Calculations on Co2FeNiS6 in R3 (uniaxial ε_[0001] = +1.5%, ε_⊥ = 0) with DFT-PBEsol yield a DOS near E_F (about ±0.2 eV) of 0.447 states/eV per atom, a strain energy E_s of 1.623 meV atom⁻¹ and a uniaxial tensile stress (negative in compression) of 2.791 GPa.
Calculations on ordered In0.75Ga0.25P0.75As0.25 in Cm with DFT-PBEsol yield a calculated smallest valence-to-conduction band gap at the same k-point of 0.304 eV.
Calculations on Al4Fe5Ge in P4/mmm with DFT-PBEsol yield a lowest ω_opt(Γ) (< 0 if imaginary) of 102.1 cm-1.
Calculations on COV2 in P63/mmc (+2.4% [0001]/[1-100] shear strain) with HISS yield a calculated energy band gap of 0.00 eV.
Calculations on C8H7ClO2Ru in P-1 (+2% (001) biaxial strain) with HSE06+D3(BJ) yield a calculated energy band gap of 3.99 eV.
Calculations on BePRb in P63/mmc with r2SCAN+D4 yield a formation energy of -0.49 eV atom⁻¹.
Calculations on Ca2O6WZn in Fm-3m with DFT-r2SCAN yield a calculated smallest valence-to-conduction band gap at the same k-point of 3.300 eV.
Calculations on Al2HgPo4 in I-4 with DFT-r2SCAN yield an electron band mass of 0.06 m_e.
Calculations on Fe2PtAlC in P4/mmm with MS-PBEl (remark: doubtful: the cell isn't fully relaxed) yield a formation energy of -0.08 eV atom⁻¹.
Calculations on MnO6SSr in P312 with DFT-HSE06 yield a calculated energy band gap of 3.76 eV.
With DFT-r2SCAN, we obtain for perovskite potassium nickel trifluoride a magnetic moment of 0.00 Bohr magnetons per atom.
With r2SCAN+D3(BJ), we obtain for krypton in Im-3m an electron band mass of 0.48 m_e. In experiments on Kr (solid, Fm-3m), the electron mass is 0.5 m_e (from Wannier series of methyl iodide impurity, impurity absorption spectra).
Calculations on niobium monosulfide in P-6m2 (+2% (10-10) biaxial strain) with PET-MAD-S 1.6 (machine-learned potential) yield a volume per atom of 16.1 Å^3/atom. Measurements on unstrained NbS (P-6m2) find a volume of 15.55 Å³/atom (diffraction).
Calculations on ordered Ta0.5Nb0.5Pd3 in P-6m2 with HSEsol yield a calculated energy band gap of 0.00 eV.
Calculations on Ag6Cu in C2/m with DFT-r2SCAN (remark: doubtful) yield a DOS near E_F (about ±0.2 eV) of 0.240 states/eV per atom.
With DFT-PBEsol, we obtain for Pd2S2SeSn in C2/m a mean bond length between the Pd site and its 4 nearest neighbours of 2.406 Å.
With SOGGA, we obtain for BFePt2 in Pnma a magnetic moment of 0.70 Bohr magnetons per atom.
Calculations on CoNi2Pd3 in R32 with OFR2 yield a DOS near E_F (about ±0.2 eV) of 1.368 states/eV per atom, a spin polarization ratio near the Fermi energy of -78.39 % and a largest atomic spin magnetic moment of 2.068 Bohr magnetons.
Calculations on bromine in I4/mmm with rVV10 (remark: doubtful) yield an energy relative to the Cmce phase of 125.0 meV atom⁻¹.
With DFT-r2SCAN, we obtain for Ga2STi6 in Fm-3m a volume per atom of 16.7 Å^3/atom.
With r2SCAN+D3(BJ), we obtain for HfPtS4 in P1 (at 6 GPa) a lattice constant a of 6.443 Å, a unit-cell parameter b of 6.774 Å, a c lattice constant of 10.66 Å, a crystallographic density D_x of 7.557 g/cm^3, a ⟨d_NN⟩ of 2.406 Å and a distance from hafnium to the closest atom in its first coordination shell of 2.428 Å.
Calculations on Sc2AsSb in P4/mmm with MACE-MPA-0 (machine-learned potential) yield a volume per atom of 23.3 Å^3/atom.
With DFT-r2SCAN, we obtain for Ca2CoWO6 in Fm-3m a DOS near E_F (about ±0.2 eV) of 0.420 states/eV per atom, a spin polarization ratio near the Fermi energy of -100 % and a largest atomic spin magnetic moment of 2.717 Bohr magnetons.
Calculations on Ga2TeSe2 in P1 (+2.4% biaxial strain in the (001) plane) with DFT-r2SCAN yield an electron band mass of 0.19 m_e.